According to BEEF-vdW, AuIn2Ir (space group Fm-3m) has a formation energy from the elements of 0.04 eV atom⁻¹.

According to PET-OMAD-S (machine-learned potential), HfO4Sn (space group I-4m2) has a directionally averaged lattice thermal conductivity κ_L at room temperature of 16.86 W m-1 K-1, an in-plane (⊥ c) lattice thermal conductivity at room temperature of 20.41 W m-1 K-1, a lattice thermal conductivity in the c direction at room temperature of 9.766 W m-1 K-1 and a mean κ_lat of the monoisotopic crystal at room temperature of 17.05 W m-1 K-1.

According to DFT-LDA, AlBaGaSe4 (space group P4/nbm) has a CBM effective mass of 0.33 mₑ.

At the DFT (PBEsol) level, FeCo2Ga (space group Fm-3m) (+1.5% uniaxial strain along [111]) (remark: without LO-TO splitting) shows a highest phonon wavenumber at q = 0 (without LO–TO splitting) of 267 cm-1.

At the DFT (PBEsol) level, Al3N4Sc (space group R3m) (-0.75% biaxial strain in the (0001) plane) shows a low-frequency dielectric constant of 10.0. Experiment gives Sc0.25Al0.75N (alloy, wurtzite, P63mc) a static permittivity of 22 (film, along c, 300 K, capacitance-voltage).

According to r²SCAN+rVV10, NbFeNiSi2 (space group I-4m2) has a formation energy from the elements of -0.42 eV atom⁻¹.

At the SevenNet-0 (machine-learned potential) level, Ag4BaSe6Sr3 (space group Cm) shows a mean atomic volume of 27.0 A^3/atom.

At the GFN1-xTB (tight binding) level, AsIn2P (space group P3m1) (-2.4% biaxial strain in the (0001) plane) shows a lowest zone-centre optic mode frequency (negative when imaginary) of 14.72 cm-1.

At the r2SCAN meta-GGA level, PtZn2 (space group P-3m1) (on the lattice of PtAu2) (remark: without LO-TO splitting) shows a highest phonon wavenumber at q = 0 (without LO–TO splitting) of 131 cm-1.

According to HSE06 hybrid DFT, GeO2Sn (space group P21) has a calculated E_gap of 2.68 eV.

At the r2SCAN meta-GGA level, CSi2Sn (space group Fmm2) (+1.2% biaxial strain in the (001) plane) shows an E(ε) − E(0) of 3.486 meV/atom and a mean biaxial stress (tension positive) of 2.497 GPa.

According to HSE06 hybrid DFT, CsLiTe (space group P-6m2) has a calculated lowest direct bandgap of 2.745 eV.

At the HSE06 hybrid DFT level, Cs2Na3LiBiAs (space group Pm) shows a formation energy from the elements of -0.46 eV atom⁻¹.

According to HSE06 hybrid DFT, Sr4NiPtCu2P4 (space group Imm2) has a mean atomic volume of 20.8 A^3/atom.

According to HSE06 hybrid DFT, PdSr (space group Cmcm) has a calculated E_gap of 0.00 eV.

At the HSE06+D3(BJ) level, BrHHfTe (space group R3m) shows a CBM effective mass of 0.45 mₑ.